Computed values

## MoWSe4 (molybdenum tungsten selenide) (P-6m2)
PBE0 results
calculated band gap: 2.07 eV
measured: Mo0.5W0.5Se2 (monolayer, P63/mmc): optical gap = 1.63 eV (monolayer, 12 K, photoluminescence)

## Fe2Mo intermetallic (P6_3/mmc)
PBE results
remark: doubtful
total magnetic moment per atom: 0.39 μ_B/atom

## TaInS2 (tantalum indium sulfide) (P6_3/mmc)
PBE results
lowest optical phonon frequency at Γ (imaginary shown as negative): 13.57 cm⁻¹

## TaNbN2 (tantalum niobium nitride) (Pmm2)
PET-MAD-S 1.6 (machine-learned potential) results
average volume per atom: 10.8 Å³ per atom

## Pb2ZrTaO6 (lead zirconium tantalum oxide) (P4/mmm), -1.5% equibiaxial strain in (001)
PBEsol results
calculated band gap: 0.00 eV

## Nb2O5 (Pmmn)
r2SCAN results
effective mass of electrons: 0.68 m₀
measured: Nb2O5 (phase not stated): electron mass = 3 m_e (density-of-states)

## HfRh3 (Pm-3m), at 5 GPa
PET-OMat-S (machine-learned potential) results
remark: without LO-TO splitting
top zone-centre optical mode: 213 cm⁻¹

## MgCu2-type LuAl2
SCAN results
D(E) averaged from about 0.2 eV below to about 0.2 eV above EF: 0.570 states/eV per atom